DFT results

Q: What does MACE-MPA-0 (machine-learned potential) give for InBiO2 (R-3m)?
A: The enthalpy of formation is -1.35 eV/atom.

Q: What does PET-OMAD-S (machine-learned potential) give for orthorhombic Ca3S2Se (#71)?
A: The cell volume per atom is 23.3 Å3/atom.

Experiment gives ZnS (4H, P63mc) at ambient pressure a band gap of 3.85 eV.
Task: estimate the HSE06 result for 4H-zinc sulfide (external pressure of 2.5 GPa).
Answer: calculated bandgap 3.43 eV

Task: estimate the HSE06 result for monoclinic GaBa2K2BO6 (#8).
Answer: largest normal-mode wavenumber at the simulation cell's Brillouin-zone center 1236 cm-1

Task: estimate the PBEsol+D3(BJ)-ATM result for cubic TlIrHfMg (#216) (remark: without LO-TO splitting).
Answer: ω_max(Γ) 286 cm-1

Task: estimate the LDA result for triclinic AlGaMgSeSTe2 (#1).
Answer: electron effective mass m* 0.19 m_0

Task: estimate the evGW0@PBEsol result for cubic ZnPtNbLi (#216).
Answer: calculated minimum direct band gap 1.351 eV

Q: What does r2SCAN give for Fe4AsP3Te4 (P1) (remark: doubtful)?
A: The electron effective mass m* is 1.17 m_0.

Task: estimate the r2SCAN result for AcZn2PAs2N2 (Fmm2).
Answer: mean nearest-neighbour distance of As 2.301 angstrom

Q: What does PBEsol give for V4AuGa (Cmmm)?
A: The K_0 is 186 GPa.

Task: estimate the rSCAN result for rhombohedral RhNaSe2 (#160) (remark: doubtful: it includes the strain energy of another functional's geometry).
Answer: enthalpy of formation -0.74 eV/atom

Q: What does SevenNet-0 (machine-learned potential) give for monoclinic La3P2Se (#12)?
A: The cell volume per atom is 28.1 Å3/atom.

Q: What does PBEsol give for CaMgHf2O6 (Imm2)?
A: The cell volume per atom is 12.1 Å3/atom.

Experiment gives PtV3 (Pm-3n) a volume of 13.89 Å³/atom (diffraction).
Task: estimate the rVV10 result for A15 PtV3 (#223).
Answer: cell volume per atom 14.1 Å3/atom

Task: estimate the HSE06 result for cubic PdFr2H6 (#225).
Answer: calculated minimum direct band gap 4.395 eV

Q: What does PBEsol give for rhombohedral Pb5Mg2S4Se3 (#160)?
A: The lattice constant a is 4.088 angstrom, the c lattice constant is 71.14 angstrom, the ρ_calc is 7.016 g/cm3 and the mean NN distance is 2.848 angstrom.

Q: What does HSE06 give for tetragonal Hf2SiP3 (#115)?
A: The calculated bandgap is 0.00 eV.

Q: What does PBEsol give for tetragonal Al2SnFe3 (#123)?
A: The speed of sound (shear waves, polycrystal) is 3.704 km/s and the elastic-constant Debye temperature T_D is 528.2 K.

Q: What does SevenNet-0 (machine-learned potential) give for trigonal Mo2VS5Se (#156) (remark: doubtful: it includes the strain energy of another functional's geometry)?
A: The enthalpy of formation is -0.84 eV/atom.

Q: What does r2SCAN give for cubic OsNbAs (#216)?
A: The ρ_calc is 11.09 g/cm3, the mean NN distance is 2.592 angstrom, the lattice constant a is 5.986 angstrom and the ⟨d⟩ from the As site to its 4 NNs is 2.592 angstrom.

Task: estimate the WC result for orthorhombic Ni2W (#71) (ε_biax = -1% in the (001) plane).
Answer: electronic density of states near the Fermi level (within about 0.2 eV) 0.597 states/eV per atom and mean magnitude of the group velocity on the Fermi surface 4.124 10⁵ m/s

Q: What does r2SCAN give for monoclinic NaCsGe2H6 (#6)?
A: The ⟨d⟩ from the Cs site to its 9 NNs is 3.216 angstrom.

Q: What does PBEsol give for rhombohedral RuBaF6 (#166)?
A: The G_VRH is 18.31 GPa, the E_VRH is 49.46 GPa, the single-crystal elastic constant C11 is 82.25 GPa, the single-crystal elastic constant C12 is 44.08 GPa, the single-crystal elastic constant C13 is 34.51 GPa and the single-crystal elastic constant C33 is 106.0 GPa.

Task: estimate the HSE06 result for orthorhombic MnNb3 (#65).
Answer: enthalpy of formation 0.49 eV/atom